r²SCAN gives EuBi2O4Cl (P4/mmm) (at 600 K) a median speed (heat carriers along the best direction) of 2.0 km/s and a median lifetime (heat carriers along the best direction) of 5.3 ps.

r2SCAN+rVV10 predicts that Ca2Ga2Se2S3 (P-3m1) (at 600 K) has a frequency below which heat is carried (50%) of 63 cm-1 and a frequency below which heat is carried (90%) of 122 cm-1.

r²SCAN predicts that monoclinic P3Sr (C2/m) (evaluated at temperature T = 600 K) has a median free path (heat carriers) of 16 nm, a median speed (heat carriers) of 2.9 km/s and a median lifetime (heat carriers) of 4.9 ps.

r2SCAN and r2SCAN+rVV10 predicts that K2PtCl6-type Cl6Rb2Te has a static permittivity of 7.5.

r²SCAN gives cubic SrF2 (Fm-3m) a mean linear thermal expansion at 300 K of 17.7 ppm/K, a mean linear thermal expansion from 300 to 1000 K of 19.0 ppm/K, a fully quasi harmonic thermal expansion at 300 K of 19.4 ppm/K, a mean Gruneisen parameter at 300 K of 1.66, a thermal pressure at 300 K of 3.8 MPa/K and a zero point swelling of 0.92 % of volume. Measurements on it find a linear thermal expansion coefficient of 18.4 10⁻⁶/K (293 K) and a Grüneisen parameter of 1.62 (fluorite, thermal expansion data).

r²SCAN gives spinel FeRh2S4 a theoretical least direct gap of 0.36 eV.

r²SCAN gives cristobalite-type GeO2 (P4_12_12) (evaluated at temperature T = 300 K) a lattice thermal conductivity of 6.7 W/(m K), an isotopically pure lattice thermal conductivity of 6.8 W/(m K), a lattice thermal conductivity in 100 nm grains of 4.8 W/(m K), a lattice thermal diffusivity of 3.4 mm²/s, an isochoric heat capacity of 1.97 MJ/(m³ K) and a heat capacity weighted anharmonic linewidth percent of frequency of 2.0. In the lab, GeO2 (P42/mnm) shows a thermal conductivity of 52.9 W/(m K) (film, 1100 nm, along c, 300 K, time-domain thermoreflectance).

r²SCAN predicts that orthorhombic O3SrZr (Pnma) has a Frohlich binding (hole) of 553 meV and a Frohlich binding (electron) of 188 meV.

r²SCAN predicts that LaAsP4 (P21/m) (at 300 K) has a lattice thermal conductivity within one 100 nm grain (a) of 1.7 W/(m K), a lattice thermal conductivity within one 100 nm grain (b) of 3.5 W/(m K) and a lattice thermal conductivity within one 100 nm grain (c) of 2.7 W/(m K).

r²SCAN gives RbZn(SO4)Cl (P21/c) a vibrational free energy (50 K) of 71 meV/atom, a vibrational free energy (100 K) of 67 meV/atom, a vibrational free energy (200 K) of 50 meV/atom, a vibrational free energy (298 K) of 26 meV/atom, a vibrational free energy (600 K) of -83 meV/atom and a vibrational free energy (1000 K) of -282 meV/atom.

r2SCAN with spin–orbit coupling gives conduction electrons in monoclinic F8GeZn3 (Cm) a Seebeck coefficient at 600 K (doping 1e+18 per cm³) of -679 μV/K, a Seebeck coefficient at 600 K (doping 1e+19 per cm³) of -481 μV/K, a Seebeck coefficient at 600 K (doping 1e+20 per cm³) of -288 μV/K and a Seebeck coefficient at 600 K (doping 1e+21 per cm³) of -106 μV/K.

r2SCAN+U predicts that rhombohedral FeO6ScSr3 (R-3c) (evaluated at temperature T = 600 K) has a median speed (heat carriers along the best direction) of 3.2 km/s and a median lifetime (heat carriers along the best direction) of 0.93 ps.